With r2SCAN+rVV10, we obtain for InGe in F-43m a formation energy of 0.28 eV per atom.
Calculations on Li3Cu7P4 in R3m with r²SCAN yield a volume per atom of 12.8 Å3/atom.
With the study of a molecule's splitting in DFT (r2SCAN, on a path from the gas that only a learned potential relaxed), we obtain for the (111) surface of L12 MnPd3 in Pm-3m (remark: on (111)) a r2SCAN activation energy for H2 dissociation from the gas phase of 0 eV.
Calculations on Cu6Zn2Ge in P-1 with r²SCAN yield a formation energy of -0.02 eV per atom.
In the lab, BaSrTi2O6 (alloy, Pm-3m) shows a band gap of 3.46 eV (film, optical absorption edge). Calculations on BaSrTi2O6 in P4/mmm with G0W0 with spin-orbit coupling yield a calculated energy band gap of 3.44 eV.
With r²SCAN, we obtain for CeZnSbO in P4/nmm a theoretical density of 6.80 g/cc, a formation energy with respect to competing phases of -35 meV atom⁻¹, an E_coh of 4.59 eV per atom and a DOS at the Fermi level of 0.03 per eV per atom.
Calculations on the (110) surface of Si2Te in I-42m with r2SCAN+rVV10 yield a surface formation energy of 0.56 J/m2.
With r2SCAN+rVV10, we obtain for stannite Cu2HgSiTe4 in I-42m a {001} Wulff area fraction of 10.8 %.
With r²SCAN, we obtain for Li5Nb7S14 in C2/c a formation energy of -1.47 eV per atom.
With r²SCAN, we obtain for a (001)-oriented surface of barium bromate in C2/c an ionization potential (IP) of 7.78 eV.
Calculations on CeCuAgIn in F-43m with r²SCAN (remark: the magnetic order is undecided) yield a maximum magnetic moment on an individual atom of 0.93 Bohr magnetons, a saturation magnetic polarisation J_s of 0.00 T, a modulus of the electron spin polarization P(E_F) of 0.00 % and an energetic preference for ferromagnetism over the lowest-lying alternative ordering of -2 meV per magnetic atom.
With r2SCAN+rVV10, we obtain for Y5Nb2O12 in C2/m a theoretical density of 5.39 g/cc, a formation energy with respect to competing phases of 19 meV atom⁻¹ and an E_coh of 7.29 eV per atom.
Calculations on La2Ni2Te in P-6m2 with r2SCAN+rVV10 yield a theoretical density of 6.97 g/cc, a formation energy with respect to competing phases of 55 meV atom⁻¹, an E_coh of 5.00 eV per atom and a DOS at the Fermi level of 0.96 per eV per atom.
Calculations on a (110)-oriented surface of MgCdSn2P4 in I-4 with HSE06, as a correction to r2SCAN+rVV10 (remark: about 0.5 eV less on a face of like energy) yield an ionisation energy (IE) of the most stable crystal face calculated with HSE06 of 5.73 eV and a HSE06 electron affinity of 3.81 eV.
Calculations on NbGe32Si31 in P-43m with r²SCAN yield a modulus of elasticity in shear of 50 GPa and an elastic modulus of 124 GPa.
With r²SCAN, we obtain for CaIrF6 in R-3 a volume per atom of 14.9 Å3/atom.